Task: estimate the DFT-PBEsol result for STiZr3 (Pm-3m).
Answer: volume 21.6 Å³ per atom

Q: What does DFT-HSE06 give for AgCuSn6 (R-3)?
A: The volume is 24.6 Å³ per atom.

Q: What does DFT (LDA) give for AuCuF6K2 (I4/mmm)?
A: The volume is 14.2 Å³ per atom.

Task: estimate the rev-vdW-DF2 result for WNb2S4Se2 (P3m1) (+1.5% biaxial strain in the (0001) plane).
Answer: volume 20.8 Å³ per atom

Q: What does DFT-r2SCAN give for AlFeGa (Pmmm) (remark: doubtful)?
A: The volume is 15.5 Å³ per atom.

Q: What does rVV10 give for C6HBr2N3O6 (C2) (at 3 GPa)?
A: The volume is 12.2 Å³ per atom.
As measured, C6HBr2N3O6 (C2) at ambient pressure has a volume of 14.61 Å³/atom (296 K, diffraction).

Task: estimate the vdW-DF-C09 result for NaLaIn2I6 (R3) (remark: doubtful: it relaxed to a cell whose proportions differ from the given one's by over 8%).
Answer: volume 40.8 Å³ per atom

Task: estimate the DFT-PBEsol result for InO8ScTa2 (P2).
Answer: volume 11.9 Å³ per atom